Calculated properties

MACE-MPA-0 (machine-learned potential) gives molybdenum nickel selenide (Mo$_{6}$NiSe$_{8}$) (R-3, no. 148) (remark: without LO-TO splitting) a highest Γ-point phonon frequency of 279 cm⁻¹.
Experiment gives Si0.5Ge0.5 (diamond-type random alloy, Fd-3m) a highest zone-centre phonon of 490 cm⁻¹ (film, 300 K, Raman scattering). GFN1-xTB (tight binding) gives SiGe (Pmm2) (+3% biaxial strain in the (001) plane, other dimensions held) (remark: without LO-TO splitting) a highest Γ-point phonon frequency of 370 cm⁻¹.